Computed values

CuS2 [Pa-3] | LDA | formation enthalpy: -0.35 eV atom⁻¹
GeSi5 [Cm] | r2SCAN | lattice parameter along the a axis: 10.79 angstrom | unit cell dimension b: 3.852 angstrom | c: 12.72 angstrom
NbW2S6 [Cm], sheet, 1 layer | LDA (remark: doubtful: it includes the strain energy of another functional's geometry) | formation enthalpy: -1.11 eV atom⁻¹
CuMgO2(100) surface [Pmn21], film 5.0 angstroms in thickness | PBEsol | average nearest-neighbor distance: 1.878 angstrom | slab thickness d between the centres of the outermost atoms: 3.341 angstrom | minimum nearest-neighbour distance: 1.831 angstrom
MnP-type NiSi | PBE | lattice parameter along the a axis: 5.186 angstrom | unit cell dimension b: 3.356 angstrom | c: 5.619 angstrom; vs observed: a = 5.186, b = 3.331 Å (orthorhombic Pnma, Pnma setting, powder XRD, on the paper's own axes)
AlInN2(11-20) surface [P3m1], film 8.3 angstroms in thickness | PBE | ionization potential (IP): 5.28 eV
GeSi [P3m1] | HSE03 | calculated minimum direct band gap: 1.456 eV
β-GaInO3(100) surface, film 12.7 angstroms in thickness | TPSS (remark: doubtful: it includes the strain energy of another functional's geometry) | surface formation energy: 0.41 J/m2
beta-tin Si [I41/amd] | SCC-DFTB (tight binding) | density of states N(E) averaged over approximately E_F ± 0.2 eV: 0.406 states/eV per atom | Fermi velocity averaged over the Fermi surface: 10.80 10⁵ m/s
monoclinic O3W [P21/c], Mo on the W site (site 1 of 2), substitution level 1/8 | HSE06@PBE (remark: doubtful: the cells may differ in a second way, such as a distortion that only some of them made, so their differences needn't come from the stated change) | calculated widest DOS gap near the Fermi level E_F: 3.115 eV | calculated electronic gap between occupied and empty levels: 3.115 eV; vs observed: undoped O3W (monoclinic, P21/c): band gap 2.61 eV (powder, UV-vis diffuse reflectance)
AsGe5P5Si [Cm], atomically thin sheet, number of layers: 2 | LDA (remark: doubtful) | ionization potential (IP): 5.07 eV
SbScSeTe2 [Cm], atomically thin sheet, number of layers: 2 | optB88-vdW (remark: doubtful) | ionization potential (IP): 4.98 eV
Hf2Se8SnZr, atomically thin sheet | HSE06 (remark: doubtful: the k-points may have missed a band edge, or a crossing of bands) | conduction band minimum below the vacuum level: 6.19 eV
GaN(10-10) surface, film 8.4 angstroms in thickness | PW91 | ionization potential (IP): 5.75 eV; vs observed: GaN (P63mc): ionisation energy 7.5 eV (p-type; sum of electron affinity and band gap)
HfZr [P-6m2], neutral Hf-on-Zr antisite, 36-atom cell | PBEsol | density of states N(E) averaged over approximately E_F ± 0.4 eV: 0.978 states/eV per atom
Fe2NiPt(110) surface [Pmmm], film 4.3 angstroms in thickness | PBE | average nearest-neighbor distance: 2.463 angstrom | slab thickness d between the centres of the outermost atoms: 2.220 angstrom | minimum nearest-neighbour distance: 2.422 angstrom